Calculated properties

The (001) surface of Pd8CuGe2 [Immm] (5.7 Å film) was studied in DFT-PBEsol, where its specific surface energy equals 1.67 J m-2. Within DFT-HSE06, a substitutional lead impurity at the aluminum site (PbAl) in Al4AsPSb2 [No. 82] (1 in 16) is found to have a calculated largest spacing between adjacent energy levels near the Fermi level of 0.693 eV and a calculated occupied-unoccupied gap of 0.000 eV. Sc5Sb4S [I4/mmm] was studied in PET-MAD-S 1.6 (machine-learned potential), where its wavenumber of the lowest-lying optical phonon at the Brillouin zone centre (negative if imaginary) equals 31.51 cm⁻¹. AlCu2Hf(10-10) [No. 194] (10.8 Å film) was studied in rev-vdW-DF2 (remark: doubtful: it includes the strain energy of another functional's geometry), where its specific surface energy equals 2.45 J m-2. As measured, NpAl3 (Pm-3m) has an ordered moment of 1.3 μB (polycrystal, for Np, neutron diffraction and 237Np Mössbauer spectroscopy). Within PBEsol+SOC, NpAl3 [Pm-3m] (remark: not the ground state) is found to have a N(E) within ~0.4 eV of E_F of 1.438 states/eV per atom, a maximum site-projected spin moment of 3.043 μB and a maximum absolute site-resolved orbital moment m_orb of 3.089 μB. As2BaCu4(10-10) [No. 166] (3.6 Å film) was studied in DFT-PBEsol, where its N(E) within ~0.2 eV of E_F equals 0.407 states/eV per atom. A substitutional germanium impurity at the indium site (GeIn) (site 1 of 3) in As2BIn3Sb2 [No. 1] (1 in 12) was studied in DFT-HSE06, where its calculated occupied-unoccupied gap equals 0.000 eV. Within DFT-HSE06, a neutral Li interstitial in LaBrI2 [P21/m] (32-atom cell, from the pure elements) (remark: doubtful: it includes the strain energy of another functional's geometry) is found to have an energy of formation of 0.29 eV. A neutral nitrogen monovacancy (VN) in K2N4TiW [No. 82] (40-atom cell, from the pure elements) was studied in r2SCAN+D3(BJ)-ATM, where its energy of formation equals 3.18 eV. Within r2SCAN+rVV10, BaCo2Ge2 [I4/mmm] is found to have a N(E) within ~0.4 eV of E_F of 0.450 states/eV per atom. In2Ga3Al2P7 [R3m] was studied in BLYP (remark: doubtful: it includes the strain energy of another functional's geometry), where its formation energy from the elements equals -0.47 eV atom⁻¹. Within vdW-DF3-opt2, Se4Zr3(110) [No. 12] (10.4 Å film) is found to have a calculated bandgap of 0.00 eV. As2Be2LiNa [No. 164] was studied in DFT (LDA) (remark: doubtful: it includes the strain energy of another functional's geometry), where its formation energy from the elements equals -0.43 eV atom⁻¹. Within MACE-MPA-0 (machine-learned potential), LiMgPd9W [No. 139] is found to have an isotropic aggregate V_S of 2.369 km/s and an elastic Debye temperature θ_D of 317.1 K. A substitutional hydrogen impurity at the oxygen site (HO) (site 3 of 4) in BaO4Te [No. 14] (1 in 32) was studied in DFT-HSE06, where its calculated largest spacing between adjacent energy levels near the Fermi level equals 1.810 eV, its calculated occupied-unoccupied gap equals 1.810 eV, its total magnetization of the cell equals 1 μB and its maximum site-projected spin moment equals 0.187 μB. Within r2SCAN+rVV10, Bi5Se8 [No. 216] (remark: doubtful: the average over energy may be far from the value at the Fermi level itself, and can even change the other way) is found to have a N(E) within ~0.4 eV of E_F of 0.361 states/eV per atom.